MACE-MPA-0 (machine-learned potential) gives TaZnGaGe in I-4m2, no. 119 (remark: without LO-TO splitting) a maximum zone-center phonon frequency (no LO-TO splitting) of 235 cm⁻¹.

PBEsol predicts that LaLu5Bi2O6 in Cm, no. 8 (remark: doubtful: the cell and its end members may not have kept one structure) has a mixing energy relative to La3BiO3 and Lu3BiO3 in the C2/m structure of 21.42 meV per atom.

PBEsol+SOC predicts that SnPbGe2 in Pmc21, no. 26 has an atomic volume of 30 Å³/atom.

N12 predicts that RbVBr6 in C2/m, no. 12 has an atomic volume of 36 Å³/atom.

RPA@r2SCAN predicts that V2Nb2MoWP6 in R3, no. 146 has a mixing energy relative to VNbMoP3 and VNbWP3 in the R3 structure of -3.780 meV per atom.

MACE-MPA-0 (machine-learned potential) predicts that V6WPt in I4/mmm, no. 139 has an atomic volume of 14 Å³/atom.

LDA gives Mg3ZnO4 in P-6m2, no. 187 (+1.5% biaxial strain in the (0001) plane) an energy relative to the unstrained structure of 3.931 meV per atom and an avg. in-plane stress (+ = tension) of 3.771 GPa.

r2SCAN gives CaHfGeO5 in C2/c, no. 15 (+3% biaxial strain in the (001) plane) an energy relative to the unstrained structure of 15.23 meV per atom and an avg. in-plane stress (+ = tension) of 5.876 GPa.

r2SCAN gives alpha-rubidium azide in I4/mcm, no. 140 (remark: without LO-TO splitting) a maximum zone-center phonon frequency (no LO-TO splitting) of 2100 cm⁻¹. As measured, it has a highest zone-centre phonon of 2008 cm⁻¹ (infrared).

r2SCAN gives Ba2Y2O5 in Ima2, no. 46 an electron effective mass of 0.55 m₀.

LDA+SOC gives Ti4CN3 in Cmmm, no. 65 an average DOS within approximately ±0.2 eV of the Fermi level of 0.373 states/eV per atom.

r2SCAN gives GaIn6P2As5 in R3m, no. 160 a lowest q = 0 optical phonon frequency ν_opt (minus sign if imaginary) of 27.42 cm⁻¹.